First-principles data

compound & space group & system & theory & result & observed \\
\hline
B1 GaN & - & (110)-plane biaxial strain: -1.5% & GFN1-xTB (tight binding) & V/N 10.8 Å³/atom & unstrained GaN (P63mc): volume = 11.52 Å³/atom (diffraction) \\
tetragonal Hf$_{5}$Te$_{4}$ & I4/m & [001], [100] shear strain component = +3% & r2SCAN & average DOS within approximately ±0.2 eV of the Fermi level 0.533 states/eV per atom; ΔE vs. the undeformed cell 3.745 meV atom⁻¹; τ 1.647 GPa & - \\
tetragonal AgAlNi$_{2}$Te$_{4}$ & I$\bar{4}$2m & at the lattice parameters of AgZn$_{2}$AlTe$_{4}$ & vdW-DF-cx & average DOS within approximately ±0.2 eV of the Fermi level 0.804 states/eV per atom & - \\
tetragonal CoHgNi$_{2}$ & P4/mmm & - & PBEsol & polycrystalline longitudinal sound velocity 4.467 km/s; transverse wave speed c$_{T}$ in a polycrystalline solid 2.082 km/s; Debye temperature from elastic wave velocities 298.5 K & - \\